## GaInS2 (#123)
RPBE results
theoretical energy gap: 0.0 eV

## Al2CS (R3m), -1% uniaxial strain along [1-100]
HSE06@PBE results
theoretical energy gap: 1.7 eV

## rocksalt magnesium oxide, uniaxial strain ε = +1.5% along [110]
HSE06 results
theoretical energy gap: 6.0 eV
measured: unstrained MgO (magnesia, Fm-3m): band gap = 7.8 eV

## silica (#20), +1% isotropic strain within the (001) plane
r²SCAN results
theoretical energy gap: 6.3 eV
measured: unstrained SiO2 (phase not stated): band gap = 9.0 eV (indirect)

## NaCl-type tin selenide, +1.6% isotropic strain within the (001) plane
PBE results
theoretical energy gap: 0.0 eV
measured: unstrained SnSe (Pnma): band gap = 0.9 eV (approximate)

## rutile-type calcium bromide
GW (G₀W₀@PBE) results
theoretical energy gap: 6.8 eV

## HfZrS4, sheet, +1% biaxial strain in its plane
LDA results
theoretical energy gap: 1.1 eV

## Hf3O8Zr (#111)
mBJ results
theoretical energy gap: 5.7 eV

## C3HfTaW (#164), under 15 GPa pressure
PBE results
theoretical energy gap: 0.0 eV

## AlGaIn2S6 (#187)
PBE+D3 results
theoretical energy gap: 0.2 eV

## PbFCl-type zirconium oxysulfide, uniaxial strain ε = -2% along [110]
PBE results
theoretical energy gap: 0.7 eV

## In3GaO6 (R3), -2.4% biaxial strain in the (0001) plane
HSE06 results
theoretical energy gap: 3.2 eV

## AlGaIn2O6 (#8), +2% isotropic strain within the (001) plane
PBE+D3(BJ) results
theoretical energy gap: 1.5 eV

## MoP (P-6m2), +1.2% uniaxial strain along [11-20]
PBE results
theoretical energy gap: 0.0 eV
measured: unstrained MoP (P-6m2): band gap = 0 eV (a metal, no gap)

## CaZn2CdO4 (Pm)
PBEsol results
theoretical energy gap: 0.9 eV

## SiGe3O8 (Immm)
mBJ results
theoretical energy gap: 3.9 eV

## AsGe2SbTe5 (#156)
rev-vdW-DF2 results
theoretical energy gap: 0.2 eV

## gallium bismuthide (#194)
PBE results
theoretical energy gap: 0.0 eV

## Hf3Mo3N8Nb2 (#6), uniaxial strain ε = +1.5% along [100]
PBEsol results
theoretical energy gap: 0.0 eV

## Co5Ru (#12), -3% isotropic strain within the (100) plane
LDA (VWN) results
theoretical energy gap: 0.0 eV

## N4TiV2W (#25), +1.6% isotropic strain within the (001) plane
PBE results
theoretical energy gap: 0.0 eV

## CdO6Sn5 (#8)
PBE+D3(BJ) results
theoretical energy gap: 0.5 eV

## A-lanthanum oxide, uniaxial strain ε = +2% along [1-100]
PBE0 results
theoretical energy gap: 6.0 eV
measured: unstrained La2O3 (P-3m1): band gap = 5.4 eV (single crystal, optical absorption edge)

## Ga2SeTe3Tl2 (#42), +2% isotropic strain within the (100) plane
r2SCAN+rVV10 results
theoretical energy gap: 0.6 eV